According to PET-OMat-S (machine-learned potential), Pd3CoSi4 [Pm] has a volume per atom of 14.2 Å^3/atom.
According to PBE, W2CaBaS6 [P4/mmm] has a volume per atom of 21.7 Å^3/atom.
At the rigid-ion Morse (force field) level, SnZrSr2O6 [P4/m] (biaxially strained by +1% in the (001) plane) shows a volume per atom of 14.0 Å^3/atom.
At the PBEsol level, Y2FeCo3B4 [C222] (+2.4% uniaxial strain along [001]) shows a volume per atom of 11.7 Å^3/atom.
At the PBEsol level, Ni3MnFe2B6 [Amm2] shows a volume per atom of 7.8 Å^3/atom.
According to PET-MAD-S 1.6 (machine-learned potential), germanium nitride [I-43d] has a volume per atom of 11.2 Å^3/atom.
At the PBE level, GaInScN3 [P3m1] (uniaxial strain ε = +2.25% along [1-100]) shows a volume per atom of 14.3 Å^3/atom.
Experiment gives SiO2 (C2221) a volume of 15.08 Å³/atom (diffraction). According to non-SCC DFTB (tight binding), orthorhombic tridymite (silica) [C222_1] has a volume per atom of 13.9 Å^3/atom.